Calculated properties

formula & symmetry & system & method & result & experiment \\
\hline
hexagonal Ag2Li2SeTe & P-6m2 & - & HSE & calculated Eg^dir 0.482 eV; direction-averaged hole mass mh (harmonic mean) 0.192 m_e & - \\
hexagonal zinc telluride & P63mc & ε_biax = -1.2% in the (0001) plane & evGW0@r²SCAN & calculated Eg^dir 2.625 eV & ZnTe (P63mc): band gap 2.3 eV (nanostructure, micro-photoluminescence of single nanowires at room temperature) \\
trigonal ScAcTeO6 & P312 & uniaxial strain ε = -2% along [0001] & HSE & calculated Eg^dir 4.862 eV; strain energy per atom 2.190 meV/atom; axial stress under uniaxial loading (tensile positive) -2.364 GPa & - \\
cubic magnesium hexafluorotitanate (MgTiF6) & Fm-3m & - & TPSSh & calculated Eg^dir 5.979 eV & - \\